| Compound | Space group | Case | Theory | Result | experimental value |
|---|---|---|---|---|---|
| lanthanum dititanate pyrochlore | - | under biaxial strain of -1% in the (001) plane | DFT (r2SCAN) | wavenumber of the lowest-lying optical phonon at the Brillouin zone centre (negative if imaginary) -83.36 cm⁻¹ | - |
| tetragonal Li2PdH4 | No. 139 | - | DFT-PBEsol | wavenumber of the lowest-lying optical phonon at the Brillouin zone centre (negative if imaginary) 231.0 cm⁻¹ | - |
| hexagonal KLi2CuS2 | No. 187 | - | PET-OMat-S (machine-learned potential) | wavenumber of the lowest-lying optical phonon at the Brillouin zone centre (negative if imaginary) -161.0 cm⁻¹ | - |
| orthorhombic Au2Cu2In3Sn | No. 25 | - | SevenNet-0 (machine-learned potential) | wavenumber of the lowest-lying optical phonon at the Brillouin zone centre (negative if imaginary) 14.83 cm⁻¹ | - |
| MoSi2-type Au2Al | No. 139 | [001] axis strained uniaxially by -1% | PET-OMat-S (machine-learned potential) | wavenumber of the lowest-lying optical phonon at the Brillouin zone centre (negative if imaginary) 78.88 cm⁻¹ | - |
| hexagonal niobium carbide (NbC) | No. 187 | - | PET-OMAD-S (machine-learned potential) | wavenumber of the lowest-lying optical phonon at the Brillouin zone centre (negative if imaginary) 440.0 cm⁻¹ | - |
| orthorhombic KAgO2 | No. 63 | - | DFT-PBEsol | wavenumber of the lowest-lying optical phonon at the Brillouin zone centre (negative if imaginary) 83.31 cm⁻¹; average high-frequency dielectric constant 4.027; isotropically averaged refractive index n(λ → ∞) 2.007 | - |
| InBiNi2O6 | R3 | - | CHGNet 0.3.0 (machine-learned potential) | wavenumber of the lowest-lying optical phonon at the Brillouin zone centre (negative if imaginary) 94.31 cm⁻¹ | - |
| tetragonal Zr2Fe | No. 140 | - | DFT (r2SCAN) | wavenumber of the lowest-lying optical phonon at the Brillouin zone centre (negative if imaginary) 78.06 cm⁻¹ | - |
| trigonal InGa2Al3P6 | No. 157 | - | r²SCAN+D3(BJ) | wavenumber of the lowest-lying optical phonon at the Brillouin zone centre (negative if imaginary) 87.81 cm⁻¹ | - |
| monoclinic TaWMo2 | No. 10 | - | DFT-PBE | wavenumber of the lowest-lying optical phonon at the Brillouin zone centre (negative if imaginary) 141.9 cm⁻¹ | - |
| hexagonal ordered W0.25Mo0.75Se2 | No. 187 | - | PBE+D3(BJ) | wavenumber of the lowest-lying optical phonon at the Brillouin zone centre (negative if imaginary) 19.59 cm⁻¹ | - |
| monoclinic ZrGeSiN4 | No. 6 | - | PET-OMAD-S+D3(BJ) (machine-learned potential) | wavenumber of the lowest-lying optical phonon at the Brillouin zone centre (negative if imaginary) -79.44 cm⁻¹ | - |
| In4PN3 | P-43m | - | PET-MAD-S 1.6 (machine-learned potential) | wavenumber of the lowest-lying optical phonon at the Brillouin zone centre (negative if imaginary) 98.26 cm⁻¹ | - |
| alpha-lithium aluminate | - | under biaxial strain of +1% in the (0001) plane | PET-OMat-S (machine-learned potential) | wavenumber of the lowest-lying optical phonon at the Brillouin zone centre (negative if imaginary) 217.6 cm⁻¹ | - |
| indium monotelluride (InTe) | - | two-dimensional (2D) nanosheet, in the unit cell of InSe | PBE+D4 | wavenumber of the lowest-lying optical phonon at the Brillouin zone centre (negative if imaginary) 26.75 cm⁻¹ | - |
| trigonal GaAl2Sb2As | No. 156 | under biaxial strain of +3% in the (10-10) plane | PBEsol+D3(BJ) | wavenumber of the lowest-lying optical phonon at the Brillouin zone centre (negative if imaginary) 43.77 cm⁻¹ | - |
| monoclinic Ge4InBi3Te10 | No. 6 | - | PET-MAD-S 1.6 (machine-learned potential) | wavenumber of the lowest-lying optical phonon at the Brillouin zone centre (negative if imaginary) -86.08 cm⁻¹ | - |
| tetragonal ordered W0.5Mo0.5Se3 | No. 123 | - | PET-OMAD-S (machine-learned potential) | wavenumber of the lowest-lying optical phonon at the Brillouin zone centre (negative if imaginary) -72.12 cm⁻¹ | - |
| trigonal Ga3PAs2 | No. 156 | under biaxial strain of +0.5% in the (0001) plane | GFN1-xTB (tight binding) | wavenumber of the lowest-lying optical phonon at the Brillouin zone centre (negative if imaginary) 46.66 cm⁻¹ | - |
| tetragonal ordered In0.25Ga0.25Al0.5Sb | No. 115 | - | PET-OMAD-S+D3(BJ) (machine-learned potential) | wavenumber of the lowest-lying optical phonon at the Brillouin zone centre (negative if imaginary) 39.88 cm⁻¹ | - |
| tetragonal KScHf2O6 | No. 123 | - | DFT-PBEsol | wavenumber of the lowest-lying optical phonon at the Brillouin zone centre (negative if imaginary) -272.8 cm⁻¹ | - |
| ordered In0.5Ga0.5Se | - | two-dimensional (2D) nanosheet | PBE+D3(BJ) | wavenumber of the lowest-lying optical phonon at the Brillouin zone centre (negative if imaginary) 43.71 cm⁻¹ | - |
| alpha-tin monoxide | - | under biaxial strain of +3.6% in the (001) plane | PBE+D3(BJ) | wavenumber of the lowest-lying optical phonon at the Brillouin zone centre (negative if imaginary) 100.5 cm⁻¹ | - |
| orthorhombic TiIrSi4 | No. 38 | - | SevenNet-l3i5 (machine-learned potential) | wavenumber of the lowest-lying optical phonon at the Brillouin zone centre (negative if imaginary) 62.59 cm⁻¹ | - |
| orthorhombic Na2CsS3 | No. 38 | - | PET-MAD-S 1.6 (machine-learned potential) | wavenumber of the lowest-lying optical phonon at the Brillouin zone centre (negative if imaginary) -43.48 cm⁻¹ | - |
| rhombohedral ordered ZnSe0.5Te0.5 | No. 160 | - | PBEsol+D3(BJ) | wavenumber of the lowest-lying optical phonon at the Brillouin zone centre (negative if imaginary) 42.75 cm⁻¹ | - |
| wurtzite gallium arsenide | - | +3% (0001) biaxial strain, out-of-plane dimension fixed | Tersoff (force field) | wavenumber of the lowest-lying optical phonon at the Brillouin zone centre (negative if imaginary) 98.98 cm⁻¹ | - |
| rhombohedral ScBN2 | No. 166 | - | r²SCAN+D3(BJ)-ATM | wavenumber of the lowest-lying optical phonon at the Brillouin zone centre (negative if imaginary) -536.2 cm⁻¹; average high-frequency dielectric constant 9.835 | - |
| 2H-tungsten diselenide | - | under biaxial strain of -1.5% in the (0001) plane | PBE+D3(BJ) | wavenumber of the lowest-lying optical phonon at the Brillouin zone centre (negative if imaginary) 28.00 cm⁻¹; average high-frequency dielectric constant 13.09; isotropically averaged refractive index n(λ → ∞) 3.618 | unstrained WSe2 (P63/mmc): refractive index = 4.5 (at 589 nm, only one index listed) |
| 1T-hafnium diselenide | No. 164 | under biaxial strain of +1.6% in the (0001) plane | optB88-vdW | wavenumber of the lowest-lying optical phonon at the Brillouin zone centre (negative if imaginary) 87.71 cm⁻¹ | - |
| gamma-HAlO2 | No. 36 | - | PBE+D3(BJ) | wavenumber of the lowest-lying optical phonon at the Brillouin zone centre (negative if imaginary) 226.4 cm⁻¹; average high-frequency dielectric constant 2.905; isotropically averaged refractive index n(λ → ∞) 1.704 | refractive index = 1.661 (at 589 nm, greatest principal value, optical mineralogy) |